Simulation summary

When NaBiHf2O6 (Fm-3m) is calculated with HSE06@PBE, the computed E_g is 2.4 eV.
We ran PBE+U on tetragonal RbGdNb2O7 (P4/mmm) and found that its formation energy is -3.1 eV atom⁻¹.
When monoclinic Si2TeS3 (C2) is calculated with MACE-MPA-0 (machine-learned potential), the cell volume per atom is 27 A^3/atom.
When hexagonal tungsten disulfide (P6_3/mmc) ((0001) biaxial strain, ε = +2%) is calculated with DFT (LDA) (remark: without LO-TO splitting), the highest optical phonon frequency at Γ is 434 cm-1. Measurements on unstrained WS2 (P63/mmc) find a highest zone-centre phonon of 438.3 cm⁻¹ (powder, 300 K, infrared reflectance).
We ran DFT-PBEsol on hexagonal NaPbSi (P6_3/mmc) and found that its formation energy is 0.1 eV atom⁻¹.
We ran DFT-HSE06 on trigonal CdZnO2 (P3m1) and found that its computed minimum vertical band gap is 1.184 eV.
When tetragonal Cs2TaNbO6 (P4/mmm) is calculated with AM05, the average electron effective mass is 0.40 m_0.
When Cs3Sb (Fm-3m) (at 2 GPa) is calculated with DFT-PBEsol, the cell volume per atom is 41 A^3/atom.
We ran PBE+U on orthorhombic KV4O9 (Pmn2_1) and found that its net magnetic moment μ is 0.2 μB per atom.
When orthorhombic W5MoN6 (Imm2) ((001) biaxial strain, ε = +1.5%) is calculated with DFT-r2SCAN, the density of states N(E) averaged over approximately E_F ± 0.4 eV is 0.387 states/eV per atom, the E(ε) − E(0) is 10.72 meV per atom and the average in-plane normal stress (+ tensile, − compressive) is 10.96 GPa.
We ran DFT-PBE on tetragonal Pt5HgP (P4/mmm) and found that its computed E_g is 0.0 eV.
When tetragonal CuGaBSe4 (I-4) is calculated with PBEsol+D3 (remark: doubtful: it includes the strain energy of another functional's geometry), the formation energy is -0.2 eV atom⁻¹.
We ran MACE-MPA-0 (machine-learned potential) on trigonal ScMn2Sb2 (P-3m1) ((0001) biaxial strain, ε = +2.4%) and found that its cell volume per atom is 22 A^3/atom.
We ran DFT-PBE on orthorhombic ScNi2Cu4 (Pnma) and found that its max. atomic spin moment m_s is 0.000 μB.
We ran revPBE on rhombohedral Ge5SiN8 (R-3m) (remark: doubtful: it includes the strain energy of another functional's geometry) and found that its formation energy is 0.1 eV atom⁻¹.
When cubic Ag2SeBr6 (Fm-3m) is calculated with PET-OMAD-S (machine-learned potential), the formation energy is -0.1 eV atom⁻¹.
We ran PW91 on KScSn2O6 (Amm2) and found that its hole eff. mass (directional harmonic avg.) is 1.592 m_0.
We ran SevenNet-l3i5 (machine-learned potential) on tetragonal GaAl2F9 (P4/mmm) and found that its formation energy is -3.3 eV atom⁻¹.
We ran DFT-PBE on cubic LaMg (Pm-3m) (in the LaHg lattice) and found that its density of states N(E) averaged over approximately E_F ± 0.2 eV is 1.003 states/eV per atom and its average band velocity magnitude at E_F is 3.634 10⁵ m/s.
When NaFeF3 (Cmcm) (spins alternating (001) planes) is calculated with PW91, the net magnetic moment μ is 0.0 μB per atom.
We ran rev-vdW-DF2 on rhombohedral Ge3Ga2Te6 (R3m) (+3% (0001) biaxial strain, out-of-plane dimension fixed) and found that its computed E_g is 0.0 eV.
When monoclinic SrCaCd4P4 (C2/m) is calculated with DFT-PBEsol, the average electron effective mass is 0.10 m_0.
When hexagonal manganese sulfide (P6_3/mmc) (at p = 10 GPa) is calculated with DFT-PBE, the density of states N(E) averaged over approximately E_F ± 0.2 eV is 0.432 states/eV per atom and the max. atomic spin moment m_s is 2.188 μB. As measured, MnS (α, Fm-3m) at ambient pressure has an ordered moment of 5 μB (for Mn, 4.2 K).
We ran DFT-r2SCAN on cubic MnGa4 (Im-3m) (+2.4% (001) biaxial strain, out-of-plane dimension fixed) and found that its net magnetic moment μ is 0.0 μB per atom.